With GGA-PBEsol, we obtain for Ti2Nb2VN5 (space group P3m1) a resistivity ρ at 300 K of 36 μΩ-cm.
Calculations on La2Y2O4TeSe (space group Amm2) (biaxial ε_∥ = -1%, (001) plane) with r²SCAN (remark: without LO-TO splitting) yield an ω_max(Γ) of 587 cm-1.
With HISS, we obtain for Cu2InAlS4 (space group I-42m) ([001] axis strained uniaxially by -4.5%) an atomic volume of 20 Å^3/atom.
Calculations on CdPb2HgS3Se (space group Pm) with HSE yield a calculated band gap of 2.1 eV.
With rev-vdW-DF2, we obtain for Zr3N (space group P6322) an atomic volume of 18 Å^3/atom.
Calculations on CuGa3P2S2 (space group P-4m2) (on the lattice of CuIn3P2S2) with HSE12 yield a calculated band gap of 1.3 eV.
Calculations on zinc(II) selenide (space group P42/mnm) with r²SCAN yield a crystal density of 5.014 g/cm³, a mean nearest-neighbour (NN) spacing of 2.428 Å, a cell parameter a of 6.889 Å, a length of lattice vector c of 4.029 Å and a shortest Zn–X distance (X any atom) of 2.428 Å. Experiment gives ZnSe (F-43m) a density of 5.26 g/cm³ (theoretical density).
Calculations on cinnabar-type mercuric telluride (biaxial ε_∥ = +2%, (11-20) plane) with DD-r2SCANH yield a calculated band gap of 1.6 eV. Measurements on unstrained HgTe (phase not stated) find a band gap of 0.0 eV (zero-gap material).
Calculations on TiPSe (space group Immm) with r2SCAN+rVV10 yield a formation enthalpy of -1.1 eV per atom.
With PET-OMAD-S (machine-learned potential), we obtain for Sr2PtTeO6 (space group C2/m) (remark: without LO-TO splitting) an ω_max(Γ) of 674 cm-1.
Calculations on Cs5F4I (space group C2/m) with mTASK yield a calculated lowest direct band-gap energy E_dir of 7.301 eV.
With GGA-PBEsol, we obtain for Hg2SnSiAs4 (space group I-42m) a c33 of 83.17 GPa, a c44 of 31.65 GPa, a Poisson's ratio (Hill) of 0.333, a longitudinal sound speed in the polycrystalline material of 3.649 km/s, an isotropic aggregate V_S of 1.828 km/s and a Debye temperature derived from elastic moduli of 206.1 K.
With LDA, we obtain for CS2 (space group R-3c) (at 2 GPa) (remark: without LO-TO splitting) an ω_max(Γ) of 1589 cm-1. When CS2 (Cmce) at ambient pressure is measured, the highest zone-centre phonon is 1530 cm⁻¹ (ATR infrared).
Calculations on MgScZr2 (space group Pmm2) with LDA yield a calculated band gap of 0.0 eV.
Calculations on Li2MgGeTe4 (space group I-4) with GGA-PBEsol yield an ε(0) of 9.
With PET-MAD-S 1.6 (machine-learned potential), we obtain for Ra2LaMoO6 (space group Fm-3m) ((001) biaxial strain, ε_∥ = -1.5%, ε_⊥ = 0) (remark: without LO-TO splitting) an ω_max(Γ) of 717 cm-1.
With GGA-PBEsol, we obtain for HgTl2PbCl4 (space group C2/m) (biaxial ε_∥ = -2%, (100) plane) a minimum optical phonon frequency ω_min at the Γ point (imaginary modes negative) of 18.96 cm-1, a mean electronic dielectric constant ε_∞ of 5.492 and a zero-frequency electronic refractive index (directional average) of 2.344.
With AM05, we obtain for InAl4PAs4 (space group R3m) ([0001] axis strained uniaxially by +1.5%) a calculated band gap of 0.8 eV.
With GGA-PBEsol, we obtain for V2TaNbN4 (space group P3m1) an atomic volume of 12 Å^3/atom.
With r²SCAN, we obtain for HfTiCN (space group I41md) (same cell size and shape as HfZrCN) a phonon-limited in-plane resistivity ρ_ab at room temperature of 42.70 μΩ-cm, a phonon-limited electrical resistivity ρ_c at room temperature of 68.83 μΩ-cm, a dimensionless electron–phonon coupling λ_el-ph of 0.805 and an average distance an electron travels between collisions at room temperature of 2.707 nm.
With GGA-PBEsol, we obtain for MgCd3Se2Te2 (space group Amm2) (remark: doubtful) an ε(0) of 11.
Calculations on Nb3W5 (space group Pmm2) with PET-OMAD-S (machine-learned potential) yield an atomic volume of 17 Å^3/atom.
With CHGNet 0.3.0 (machine-learned potential), we obtain for Ti2AlN MAX phase (biaxial ε_∥ = -0.5%, (0001) plane) (remark: without LO-TO splitting) an ω_max(Γ) of 554 cm-1.
Calculations on yttrium orthoaluminate (space group Pnma) with r²SCAN yield a longest Y–neighbour distance in the first coordination sphere of 2.582 Å.